When ordered TiGeSe0.5S0.5 (space group No. 99) is calculated with PET-OMAD-S (machine-learned potential) (remark: without LO-TO splitting), the maximum zone-center phonon frequency (no LO-TO splitting) is 318 cm-1.

We ran PBEsol+D3 on Li6MgF8 (space group Fm-3m) (+2% biaxial strain in the (110) plane, other dimensions held) and found that its electron band mass is 0.71 m_e.

We ran DFT (PBE) on ordered CdS0.4Se0.2Te0.4 (space group No. 119) (remark: without LO-TO splitting) and found that its maximum zone-center phonon frequency (no LO-TO splitting) is 247 cm-1.

We ran rSCAN on BaPt5 (space group P6/mmm) and found that its density of states within about 0.2 eV of the Fermi energy is 0.539 states/eV per atom.

We ran DFT-LDA on PtNiCu3 (space group No. 160) and found that its density of states within about 0.2 eV of the Fermi energy is 0.766 states/eV per atom, its degree of spin polarisation around E_F is -36.51 % and its highest spin magnetic moment among all atomic sites is 0.354 μB.

When Ga3Al3As5Sb (space group No. 8) (+2% biaxial strain in the (001) plane, other dimensions held) is calculated with mBJ, the harmonic mean of the directional hole effective masses is 0.231 m_e.

We ran DFT (PBE) on CaZn3Te4 (space group No. 38) and found that its atomic volume is 34.8 Å³ per atom.

When HfWO4 (space group P21) (+4.5% shear strain between [100] and [010]) is calculated with revPBE (remark: doubtful: it includes the strain energy of another functional's geometry), the strain energy per atom is 8.359 meV/atom.

When spinel CoRh2O4 (+2% biaxial strain in the (001) plane) is calculated with DFT (PBEsol), the highest spin magnetic moment among all atomic sites is 2.308 μB, the strain energy per atom is 6.734 meV/atom and the mean in-plane stress σ_∥ (positive = tensile) is 5.236 GPa. Measurements on unstrained CoRh2O4 (cubic spinel, Fd-3m) find an ordered moment of 3.11 μB (for Co, 4 K, neutron powder diffraction).

We ran PET-MAD-S 1.6 (machine-learned potential) on CoMoSi (space group P-62m) (at 3 GPa) and found that its atomic volume is 12.5 Å³ per atom.

We ran PBE0@PBE on NaOH (space group No. 57) and found that its computed minimum vertical band gap is 5.996 eV.

When Mo3ReS8 (space group No. 187) (at 3 GPa) is calculated with r2SCAN+D3(BJ)-ATM, the atomic volume is 17.1 Å³ per atom.

We ran r2SCAN meta-GGA on HfVS4 (space group P-6m2) (spins ferromagnetic) (remark: doubtful: it includes the strain energy of another functional's geometry) and found that its ΔE_f is -1.24 eV atom⁻¹.

We ran DFT (PBEsol) on Zr5TiN6 (space group No. 12) and found that its atomic volume is 11.4 Å³ per atom.

We ran r2SCAN+D3(BJ) on AuGaF4 (space group No. 65) and found that its mass density is 6.497 g/cm3, its mean NN distance is 1.969 Å, its unit-cell parameter a is 7.588 Å, its b-axis lattice constant is 7.906 Å, its cell length c is 2.920 Å and its average Ga-site bond length (6 nearest neighbors) is 1.900 Å.

We ran PET-OMat-S (machine-learned potential) on LiPd4CuAl2 (space group No. 166) (remark: without LO-TO splitting) and found that its maximum zone-center phonon frequency (no LO-TO splitting) is 414 cm-1.